At the PW91 level, a film, in (001) orientation, of titanium silicide TiSi₂ (around 9 angstroms thick, outermost titanium swapped out for hafnium) shows an E_vac − E_F of 3.6 eV.
At the AM05 level, TaNb intermetallic (Cmmm, #65) shows a calculated bandgap energy of 0.0 eV.
At the PBEsol level, the magnesium mercury zinc oxide Mg₃HgZn₂O₆ (P1, #1) shows a lattice parameter a of 3.296 Å, a b of 5.299 Å, a cell length c of 8.868 Å, a calculated density of 5.458 g/cc, an average nearest-neighbour interatomic distance of 1.987 Å and a mean interatomic distance between mercury and its 4 nearest neighbouring atoms of 2.243 Å.
According to PBE, Al₆P₃Sb₂As (C2, #5) has a lattice parameter a of 12.93 Å, a b of 5.770 Å, a cell length c of 8.185 Å, a calculated density of 3.287 g/cc, an average nearest-neighbour interatomic distance of 2.463 Å and a lattice angle β of the conventional cell of 108.6 degrees.
At the PBE+D2 level, sulfur replacing nitrogen (site 1 of 2) in BN (P6̄m2, #187) (sublattice concentration 1/18) shows a net magnetic moment of the simulation cell (spin only) of 1 Bohr magnetons.
According to r²SCAN, Si substituting for Ga (site 1 of 5) in Ga5InN6 (P3m1) (1 in 15) has a calculated largest energy gap near the Fermi level of 0.708 eV and a calculated energy gap between occupied and unoccupied states of 0.000 eV.
According to rev-vdW-DF2, a freestanding sheet of orthorhombic SnSe (Pnma, #62) (1-layer) has an electron affinity of 3.5 eV. Measurements on SnSe (orthorhombic (GeS-type, Pnma)) find an electron affinity of 4.03 eV ((100) face, photoemission plus optical absorption).
At the PBE+SOC level, the (001) surface of Pt (Fm-3m) (9.9 Å film) shows a density of states N(E) averaged over approximately E_F ± 0.2 eV of 1.684 states/eV per atom.
According to PBE, GaB5Sb6 (Cm) has a calculated bandgap energy of 0.2 eV.
At the PW91 level, a WMoGeSi₃(110) slab (P4mm, #99) (6.8 Å slab) shows an E_vac − E_F of 4.2 eV.
According to HSE06, a sheet of graphite (C) (P63/mmc) (2 layers) (remark: doubtful) has an E_vac − E_F of 4.3 eV. Experimentally, C (P63/mmc) has a work function of 4.8 eV (film, 7 layers, Kelvin probe force microscopy in ultra-high vacuum).
At the PET-OMat-S+D3(BJ) (machine-learned potential) level, BiSbSeTe2 (R3m) shows an elastic modulus C44 of 31.34 GPa and a Hill-averaged Poisson ratio of 0.284.
At the PBE level, the (010) facet of calcium fluoride CaF₂ (Pmc2₁, #26) (16.7 Å slab) shows an electron affinity of 2.2 eV.
According to PBEsol, Ba₂Si₃Ge (Imm2, #44) has a lattice parameter a of 4.560 Å, a b of 4.715 Å, a cell length c of 14.20 Å, a calculated density of 4.693 g/cc, an average nearest-neighbour interatomic distance of 2.682 Å and a closest atom–atom distance of 2.335 Å.
At the PBE level, the (101) facet of lanthanum manganese silicide LaMn₂Si₂ (I4/mmm, #139) (11.3 Å slab) shows an E_vac − E_F of 4.5 eV.
At the revPBE level, a film, in (001) orientation, of tantalum tungsten silicide Ta₂WSi₆ (~13 Å slab cut parallel to {0001} of the hexagonal parent structure, with V occupying the outermost Ta sites) shows a magnetization M of 0.1 μB per atom.